## trigonal sodium thorium arsenide (Na2ThAs2) [#164], (10-11) surface plane, film 10.3 angstroms in thickness
HISS results
IP: 4.9 eV

## CaScHf2N4 [Imma]
PET-MAD-S 1.6 (machine-learned potential) results
softest optical mode frequency at q = 0 (negative if unstable): 118.3 cm^-1

## orthorhombic calcium platinum hydride (CaPtH4) [#71]
GLLB-SC results
directionally averaged hole effective mass (harmonic mean): 0.779 m_e

## orthorhombic La2CuO4, iridium at the copper position, 1 out of 4
HSE12s results
electronic density of states near the Fermi level (within about 0.4 eV): 0.014 states/eV per atom

## InAl3P2As2 [R3m], (11-20) surface, 8.0 Å film
hybrid DFT (HSE06) results
mean distance to the closest neighbouring atom: 2.385 angstrom
film thickness t from the outermost nuclear positions: 6.755 angstrom
shortest interatomic contact: 2.314 angstrom

## cubic YZrZn2 intermetallic [#225], (110) surface plane, film 9.6 angstroms in thickness
DFT (r2SCAN) results
surface energy σ: 1.4 J/m²

## cubic Cu3SbS4 [#215], zinc at the copper position, 1 out of 12
DFT (PBEsol) results
electronic density of states near the Fermi level (within about 0.4 eV): 0.331 states/eV per atom

## monoclinic strontium cadmium phosphide (Sr3Cd2P4) [#12]
DFT (LDA) results
remark: doubtful: it includes the strain energy of another functional's geometry
ΔH_f: -0.9 eV per atom

## Pd2Te2SeS, boron at the selenium position in a sheet, 1 out of 4
r2SCAN+D3(BJ) results
substitution energy E_sub: 2.7 eV

## tetragonal ordered HgS0.25Te0.75 [#115]
DFT (PBEsol) results
Hill shear modulus: 13.64 GPa
Young's modulus (Voigt–Reuss–Hill average): 37.20 GPa
elastic constant C11: 70.26 GPa
elastic constant C12: 27.38 GPa
elastic constant C13: 39.84 GPa

## orthorhombic potassium niobium oxide (KNb3O8) [#63]
hybrid DFT (HSE06) results
calculated widest band gap in the vicinity of the Fermi level: 4.214 eV
calculated HOMO-LUMO energy gap ΔE_HL: 4.214 eV
measured: band gap = 3.7 eV (powder)

## trigonal Ga8N3As4Sb [#156], silicon at the arsenic position (site 2 of 4), 25% Si doping
DFT (PBEsol) results
electronic density of states near the Fermi level (within about 0.4 eV): 0.176 states/eV per atom

## tetragonal Ga2SbBi [#115], neutral vacancy on the bismuth sublattice, 32-atom simulation cell, with respect to the elemental phases
PET-OMat-S+D3(BJ) (machine-learned potential) results
formation energy E_f: 1.7 eV

## KHS [R3m], Sr substituting for K, 1 in 12
MS0 results
remark: doubtful: it includes the strain energy of another functional's geometry
substitution energy E_sub: 0.9 eV

## trigonal Cd2Zn4S3Te3 [#156], mercury at the cadmium position (next to 3 S and 1 Te), 1 out of 8
r2SCAN+rVV10 results
calculated widest band gap in the vicinity of the Fermi level: 0.265 eV
calculated HOMO-LUMO energy gap ΔE_HL: 0.265 eV

## rhombohedral Cd3ZnSTe3 [#160]
DFT (PBEsol) results
remark: doubtful: the gap is so narrow that the bands may be inverted
effective mass of electrons: 0.06 m_e